DFT results

## PbBr2 (space group P42/mnm)
GGA-PBEsol results
atomic volume: 37.4 Å³/atom
lab value: PbBr2 (Pnma): volume = 30.34 Å³/atom (diffraction)

## ZrNb3C3 (space group R3m), 4.5 GPa
r2SCAN+SOC results
theoretical electronic band gap: 0.00 eV

## Au5Sn (space group R32), -0.75% strain applied along the [0001] axis
r²SCAN results
remark: without LO-TO splitting
highest optical phonon frequency at Γ: 136 cm^-1

## CdI2-type NiO2, -0.75% strain applied along the [1-100] axis
HSE06+D3(BJ) results
theoretical minimum vertical band gap: 2.606 eV